Calculated properties

BaMgPd2Zn2 (space group P-3m1), biaxial ε_∥ = +1%, (11-20) plane / WC / volume per atom 21.1 Å^3/atom
FeIr2Al3 (space group P4/mmm) / PBEsol / volume per atom 12.7 Å^3/atom
CoNiGeSi (space group Pmn2_1) / r²SCAN / volume per atom 12.4 Å^3/atom
Li3VO4 (lithium orthovanadate) (space group I-42m) / GAM / volume per atom 11.1 Å^3/atom; vs measured: Li3VO4 (Pmn21): volume = 10.65 Å³/atom (diffraction)